With r2SCAN+D3(BJ)-ATM+SOC, we obtain for AlPdSr₂ (space group R3m) a heat of formation of -0.47 eV atom⁻¹.

Calculations on SnAu₃CaGe (space group P-6m2) with mBEEF (remark: doubtful: it includes the strain energy of another functional's geometry) yield a heat of formation of -0.38 eV atom⁻¹.

Calculations on W₂TaGe₆ (space group C222) with LDA (remark: doubtful: it includes the strain energy of another functional's geometry) yield a heat of formation of -0.07 eV atom⁻¹.

Calculations on AlSc₂La₂N₅ (space group R3m) with BEEF-vdW yield a heat of formation of -1.26 eV atom⁻¹.

With BEEF-vdW, we obtain for Ti4CdAg (space group P4/mmm) a heat of formation of -0.03 eV atom⁻¹.

Calculations on InAl4PAs4 (space group R3m) with mBEEF (remark: doubtful: it includes the strain energy of another functional's geometry) yield a heat of formation of -0.59 eV atom⁻¹.

With r2SCAN+D4, we obtain for Ga₂ZnS₄ (space group I-42m) a heat of formation of -0.95 eV atom⁻¹.

Calculations on AgNa₃Cl₃Br (space group Pm-3m) with r2SCAN+D3(BJ)-ATM yield a heat of formation of -1.72 eV atom⁻¹.

With PET-OMat-S (machine-learned potential), we obtain for SnMgLi₂Se₂Te₂ (space group C2) a heat of formation of -0.81 eV atom⁻¹.

With LAK, we obtain for Cu2HgSnS4 (space group I-42m) (remark: doubtful: it includes the strain energy of another functional's geometry) a heat of formation of -0.41 eV atom⁻¹.

In the lab, PtSb2 (Pa-3) shows a formation enthalpy of -159.6 kJ/mol (powder, high-temperature direct synthesis calorimetry). Calculations on PtSb₂ (space group Fm-3m) with optB88-vdW yield a heat of formation of -0.23 eV atom⁻¹.

Calculations on SnNa₂F₆ (space group P-31m) with GGA-PBEsol yield a heat of formation of -2.69 eV atom⁻¹.

As measured, NbB2 (P6/mmm) has a formation enthalpy of -247 kJ/mol (298 K, oxygen bomb calorimetry). Calculations on NbB₂ (space group Pmmn) with BEEF-vdW yield a heat of formation of -0.24 eV atom⁻¹.

With r2SCAN+D3(BJ)-ATM, we obtain for GaMg₂Zr (space group I4/mmm) a heat of formation of -0.13 eV atom⁻¹.

Calculations on Au5AgSi (space group P4/mmm) with PET-OMAD-S (machine-learned potential) yield a heat of formation of -0.06 eV atom⁻¹.

With PET-OMat-S (machine-learned potential), we obtain for Pd₂Si₃ (space group P6₃/mmc) a heat of formation of -0.31 eV atom⁻¹.